Simulation summary

DFT-PBEsol run on LiNbO3-type MgTiO3, +1% (0001) biaxial strain finished: average volume per atom = 10.3 A^3/atom [experimental value: unstrained MgTiO3 (R-3): volume 10.25 Å³/atom (diffraction)]
vdW-DF-cx run on Pb2BiNbO6 (C2/m) (remark: doubtful: it includes the strain energy of another functional's geometry) finished: formation energy per atom = -1.84 eV/atom
DFT-PBEsol run on trigonal MgCdHg2S4 (P3m1, No. 156) (remark: doubtful: the gap is so narrow that the bands may be inverted) finished: mh* (harmonic average over directions) = 0.158 m₀
vdW-DF2 run on TaTiVWS8 (P2/m) finished: magnetic moment per atom = 0.13 μB/atom
LAK run on tetragonal Rb3MnO4 (I-42m, No. 121), pressure: 2 GPa finished: highest spin moment of any atom = 1.719 Bohr magnetons
HSE06+D3 run on trigonal Zr2SnS6 (P-3m1, No. 164) finished: computed energy band gap = 1.87 eV
hybrid DFT (HSE06) run on HfTa (Pm-3m), -0.75% biaxial strain in the (001) plane finished: DOS near EF (about ±0.2 eV) = 1.628 states/eV per atom, mean Fermi speed = 4.616 10⁵ m/s, total energy per atom referenced to zero strain = -5.331 meV per atom, direction-averaged in-plane stress σip (positive for tension) = 2.248 GPa
LAK run on orthorhombic PbCO3 (Pmmn, No. 59) (remark: doubtful) finished: mh* (harmonic average over directions) = 2.886 m₀
DFT-PBEsol run on monoclinic K2YBiS4 (P2/m, No. 10) finished: Hill-averaged shear modulus GH = 27.07 GPa, polycrystalline Young's modulus (Hill) = 67.53 GPa, Voigt-Reuss-Hill Poisson ratio ν_VRH = 0.247, polycrystalline longitudinal elastic wave velocity vl = 4.462 km s⁻¹, aggregate shear-wave velocity VS = 2.585 km s⁻¹
PET-OMAD-S (machine-learned potential) run on Mg2Cd3S5 (I-4m2) finished: average volume per atom = 23.8 A^3/atom
vdW-DF-cx run on rhombohedral CoSnH6 (R-3, No. 148) finished: DOS near EF (about ±0.2 eV) = 0.166 states/eV per atom
r²SCAN+rVV10 run on VCl3, sheet (remark: doubtful: the cells may be in different spin or electronic states, so their differences needn't come from the stated change) finished: highest spin moment of any atom = 1.872 Bohr magnetons
DFT (LDA) run on orthorhombic FeAlSi2 (Cmcm, No. 63), +3% axial strain in the [001] direction finished: DOS near EF (about ±0.2 eV) = 0.375 states/eV per atom
hybrid DFT (HSE06) run on monoclinic NbMn2Te6 (C2/m, No. 12), +0.8% (010) biaxial strain finished: computed energy band gap = 0.00 eV
DFT-PBEsol run on tetragonal Ti3NP (I4/mcm, No. 140) (remark: without LO-TO splitting) finished: highest-frequency Γ mode without LO–TO splitting = 681 cm^-1
DFT (r2SCAN) run on trigonal ZrSiC2 (P3m1, No. 156), +0.75% (0001) biaxial strain finished: computed minimum direct energy gap = 0.687 eV
PBEsol+SOC run on cubic MgSn (Pm-3m, No. 221) finished: DOS near EF (about ±0.2 eV) = 0.482 states/eV per atom
DFT (r2SCAN) run on α-Zn3P2 (P4_2/nmc, No. 137), pressure: 5 GPa finished: me* = 0.23 m₀
GFN1-xTB (tight binding) run on trigonal TaW3SSe7 (P3m1, No. 156) (remark: without LO-TO splitting) finished: highest-frequency Γ mode without LO–TO splitting = 415 cm^-1
DFT-PBEsol run on orthorhombic Ru2IrCo3Ni2 (Pmmm, No. 47), +1.5% (001) biaxial strain finished: average volume per atom = 11.8 A^3/atom
r²SCAN+rVV10 run on monoclinic TiSn2PtSe8 (Cm, No. 8) finished: average volume per atom = 24.1 A^3/atom
DFT (r2SCAN) run on tetragonal Ba2ScBiN6 (P4/mmm, No. 123), +1.6% axial strain in the [110] direction finished: DOS near EF (about ±0.2 eV) = 1.055 states/eV per atom, total energy per atom referenced to zero strain = 0.581 meV per atom, σ (uniaxial, tension positive) = 0.861 GPa
DFT-PBEsol run on orthorhombic CdZn4O5 (Immm, No. 71) finished: average volume per atom = 10.5 A^3/atom
r²SCAN+D3(BJ) run on monoclinic TaNb2Se6H3 (Cm, No. 8), Cm-ordered, unlike-pair fraction 33% finished: formation energy per atom = -0.87 eV/atom
BEEF-vdW run on orthorhombic Fe2AuNi4 (Imm2, No. 44) finished: DOS near EF (about ±0.2 eV) = 1.024 states/eV per atom, spin polarization near the Fermi level = -69.65 %, highest spin moment of any atom = 2.703 Bohr magnetons
HSEsol run on hexagonal NbC2 (P6/mmm, No. 191) finished: average volume per atom = 8.6 A^3/atom
TASK run on Mn2AlB2 MAB phase, +2.4% (001) biaxial strain finished: magnetic moment per atom = 0.99 μB/atom
DFT (r2SCAN) run on orthorhombic Zr2TiV6Mn3 (Immm, No. 71), +0.5% axial strain in the [001] direction finished: average volume per atom = 14.2 A^3/atom
DFT (r2SCAN) run on Ta7Ni (I4/mmm), on the lattice of V7Ni finished: mean distance to the closest neighbouring atom = 2.543 Å, ⟨dNN⟩ (Ta site, 8-fold coordination) = 2.560 Å
GFN1-xTB (tight binding) run on 6H-SiC (P63mc), +5.4% shear strain between [11-20] and [1-100] finished: computed energy band gap = 2.00 eV [experimental value: unstrained SiC (6H, P63mc): band gap 2.9 eV (300 K, indirect)]
BEEF-vdW run on triclinic CuMoSe4 (P-1, No. 2) finished: average volume per atom = 21.7 A^3/atom
r²SCAN+rVV10 run on trigonal Ge3SeTe2 (P3m1, No. 156) finished: bulk modulus = 38 GPa